Simulation summary

VCa3N3 (No. 63) by optB88-vdW -> volume 16 Å^3/atom [expt.: volume 16.02 Å³/atom (diffraction)]
BiSeO (No. 139) by PBEsol -> volume 20 Å^3/atom
SnAgCsCl6 (No. 149) by r2SCAN -> volume 35 Å^3/atom
Ga2NiRhLa (No. 119) by PET-OMat-S (machine-learned potential) -> volume 19 Å^3/atom
BiPb2Zn2AsSb2 (No. 1) by HSE06 -> volume 32 Å^3/atom
Al4NP3 (No. 38) by PBEsol -> volume 17 Å^3/atom
MoWS4 (No. 187) by BEEF-vdW -> volume 20 Å^3/atom
ZrSc2N (No. 71) by r2SCAN -> volume 18 Å^3/atom
BiMgTlBr6 (No. 149) by PBEsol -> volume 35 Å^3/atom
Ag3Sb11 (Cm) by PBEsol -> volume 32 Å^3/atom
Sc4As3Se (No. 65) by MS-B86bl -> volume 21 Å^3/atom
thortveitite (scandium disilicate) (No. 12), -0.5% [001] uniaxial strain by r2SCAN -> volume 11 Å^3/atom [expt.: unstrained Sc2Si2O7 (C2/m): volume 11.47 Å³/atom (diffraction)]
TlCaSbBr5Cl (No. 1) by PBEsol -> volume 35 Å^3/atom
Al3W3Nb2TaTi3 (No. 44), biaxial ε∥ = +2%, (001) plane by PBEsol -> volume 16 Å^3/atom
AuNa2KSe2 (No. 58) by LDA -> volume 25 Å^3/atom
SrAg2Se2 (P-3m1) by r2SCAN -> volume 25 Å^3/atom